{"compound": "Pd₄PtRuSi₆", "space_group": "I-42m", "method": "DFT-LDA", "volume [A^3/atom]": 15.4}
{"compound": "W5N6", "space_group": "P63/mcm", "system": "on the lattice of Nb5N6", "method": "rev-vdW-DF2", "electronic DOS in a window of about ±0.4 eV centered on the Fermi energy [states/eV per atom]": 0.462}
{"compound": "double perovskite AlSr₂SbO₆", "system": "+0.75% uniaxial strain along [110]", "method": "DFT (PBE)", "E_strained − E_unstrained [meV per atom]": 0.478, "longitudinal stress in uniaxial tension (+) or compression (−) [GPa]": 1.924}
{"compound": "ordered Hf₀.₇₅Ti₀.₂₅S₂", "space_group": "P-4m2", "method": "vdW-DF-cx", "remark": "doubtful: it includes the strain energy of another functional's geometry", "heat of formation [eV per atom]": -1.45}
{"compound": "AgCs₂SbI₆", "space_group": "P4/mmm", "system": "-2.25% uniaxial strain along [110]", "method": "DFT (PBE)", "volume [A^3/atom]": 45.3}
{"compound": "WMoN2", "space_group": "Pmc21", "method": "PET-MAD-S 1.6 (machine-learned potential)", "volume [A^3/atom]": 10.1}
{"compound": "CuAu-ordered GaAs₀.₅P₀.₅", "space_group": "P-4m2", "method": "DFT (PBE)", "cell parameter a [Å]": 3.977, "lattice parameter c [Å]": 5.624, "crystallographic density D_x [g cm⁻³]": 4.580, "mean NN distance [Å]": 2.421, "smallest first-neighbour distance of arsenic [Å]": 2.466, "longest As–neighbour distance in the first coordination sphere [Å]": 2.466}
{"compound": "ZnPbO3", "space_group": "C2/m", "method": "PBE+D3(BJ)", "average Pb-site bond length (6 nearest neighbors) [Å]": 2.227}
{"compound": "Hg2SO4", "space_group": "P2/c", "method": "r2SCAN+D3(BJ)", "volume [A^3/atom]": 16.6, "experiment": "volume 16.61 Å³/atom (diffraction)"}
{"compound": "Cu₂PtCo", "space_group": "Cmmm", "method": "DFT (PBE)", "electronic DOS in a window of about ±0.2 eV centered on the Fermi energy [states/eV per atom]": 1.122, "mean magnitude of the group velocity on the Fermi surface [10⁵ m/s]": 2.687, "near-E_F spin polarization [%]": -70.55, "largest on-site spin moment [μB]": 1.832, "isotropically averaged Drude plasma energy [eV]": 5.590, "direction-averaged ρλ [10⁻¹⁶ Ω m²]": 7.568}
{"compound": "TiS2", "system": "sheet", "method": "MS2", "electron affinity (EA) [eV]": 5.68}
{"compound": "LiSb₂GaSe₅", "space_group": "P3m1", "method": "PBE+D3(BJ)", "heat of formation [eV per atom]": -0.48}